Calculations on NiAg3 (P4/mmm) with PW91 (remark: doubtful) yield a density of states within about 0.2 eV of the Fermi level of 0.552 states/eV per atom.
Calculations on rhombohedral TiWCB (R3m, No. 160) (on the lattice of TiWCN) with r²SCAN yield a density of states within about 0.2 eV of the Fermi level of 0.329 states/eV per atom and a mean Fermi velocity of 5.053 10⁵ m/s.
Calculations on rhombohedral MgSnSb2 (R3m, No. 160) with DFT-LDA (remark: doubtful) yield a density of states within about 0.2 eV of the Fermi level of 0.170 states/eV per atom.
Calculations on orthorhombic zirconium cobalt hydride (Cmcm, No. 63) (no spin) with GGA-PBEsol yield a density of states within about 0.2 eV of the Fermi level of 0.495 states/eV per atom and an energy relative to the ferromagnetic start of 0.76 meV per Co atom.
Calculations on TiNb2MoN4 (P3m1) (+1% biaxial strain in the (11-20) plane) with r²SCAN yield a density of states within about 0.2 eV of the Fermi level of 0.366 states/eV per atom, an energy relative to the unstrained cell of 4.105 meV/atom and a mean in-plane stress, positive in tension of 6.566 GPa.
Calculations on tetragonal MnCo6Pt (P4/mmm, No. 123) with GGA-PBE (remark: doubtful) yield a density of states within about 0.2 eV of the Fermi level of 1.064 states/eV per atom, a spin polarisation near the Fermi level of -61.41 % and a largest spin moment on one atom of 2.535 μB.
With GGA-PBEsol, we obtain for InGaBAs3 (P3m1) (on the lattice of InGaBP3) a density of states within about 0.2 eV of the Fermi level of 0.116 states/eV per atom.
Calculations on hexagonal tantalum carbide (P63/mmc, No. 194) (started as NiAs type) with GGA-PBE yield a density of states within about 0.2 eV of the Fermi level of 0.413 states/eV per atom.
Calculations on cubic MnPtAgGa (F-43m, No. 216) with DFT-LDA yield a density of states within about 0.2 eV of the Fermi level of 0.495 states/eV per atom, a mean Fermi velocity of 5.545 10⁵ m/s, a spin polarisation near the Fermi level of -27.11 % and a largest spin moment on one atom of 3.416 μB.
Calculations on monoclinic MgTiSe3 (Cm, No. 8) with DFT-LDA yield a density of states within about 0.2 eV of the Fermi level of 0.223 states/eV per atom.
Calculations on orthorhombic GeSi5C2 (Pmm2, No. 25) with GGA-PBE yield a density of states within about 0.2 eV of the Fermi level of 0.086 states/eV per atom.
Calculations on orthorhombic NbMo (Cmmm, No. 65) with RPBE yield a density of states within about 0.2 eV of the Fermi level of 0.619 states/eV per atom and a mean Fermi velocity of 7.678 10⁵ m/s.
With revPBE, we obtain for hexagonal TaNbC2 (P-6m2, No. 187) (+1.6% biaxial strain in the (0001) plane, other dimensions held) a density of states within about 0.2 eV of the Fermi level of 0.453 states/eV per atom, a mean Fermi velocity of 6.031 10⁵ m/s, an energy relative to the unstrained cell of 11.32 meV/atom and a mean in-plane stress, positive in tension of 8.305 GPa.
Calculations on infinite-layer CaCuO2 (on the lattice of CaFeO2) with GGA-PBEsol yield a density of states within about 0.2 eV of the Fermi level of 0.169 states/eV per atom and a mean Fermi velocity of 6.860 10⁵ m/s.
With LDA (VWN), we obtain for ZrTa4C5 (R-3m) a density of states within about 0.2 eV of the Fermi level of 0.283 states/eV per atom.
Calculations on cubic iron mononitride (Fm-3m, No. 225) with PW91 (remark: not the ground state) yield a density of states within about 0.2 eV of the Fermi level of 1.310 states/eV per atom, a mean Fermi velocity of 2.839 10⁵ m/s, a spin polarisation near the Fermi level of -49.97 % and a largest spin moment on one atom of 1.995 μB.
With r²SCAN, we obtain for CsCl-type TiRu (at 7.5 GPa) a density of states within about 0.2 eV of the Fermi level of 0.224 states/eV per atom and a mean Fermi velocity of 7.732 10⁵ m/s.
With GGA-PBEsol, we obtain for L12 Fe3Pt (Pm-3m, No. 221) (+2.4% biaxial strain in the (001) plane, other dimensions held) a density of states within about 0.2 eV of the Fermi level of 1.124 states/eV per atom, a mean Fermi velocity of 3.100 10⁵ m/s, a spin polarisation near the Fermi level of -60.40 %, a largest spin moment on one atom of 2.717 μB, an energy relative to the unstrained cell of 15.96 meV/atom and a mean in-plane stress, positive in tension of 8.334 GPa. When unstrained Fe3Pt (Pm-3m) is measured, the ordered moment is 2.7 μB (for Fe).
Calculations on AuCu2AsS4 (P-42m) with PW91 yield a density of states within about 0.2 eV of the Fermi level of 0.535 states/eV per atom.
With r²SCAN, we obtain for rhombohedral Cr4MoN5 (R-3m, No. 166) (remark: doubtful) a density of states within about 0.2 eV of the Fermi level of 0.263 states/eV per atom.
With GGA-PBEsol, we obtain for tetragonal TaMo2 (I4/mmm, No. 139) a density of states within about 0.2 eV of the Fermi level of 0.427 states/eV per atom and a mean Fermi velocity of 7.919 10⁵ m/s.
Calculations on WMoGeSi3 (Amm2) (-0.75% uniaxial strain along [001]) with GGA-PBE (remark: doubtful) yield a density of states within about 0.2 eV of the Fermi level of 0.104 states/eV per atom.
Calculations on tetragonal RuMo4 (I4/mmm, No. 139) with GGA-PBEsol yield a density of states within about 0.2 eV of the Fermi level of 0.858 states/eV per atom.
With revPBE, we obtain for orthorhombic Co2CS (Pmn21, No. 31) (on the lattice of Co2CSe) a density of states within about 0.2 eV of the Fermi level of 0.794 states/eV per atom.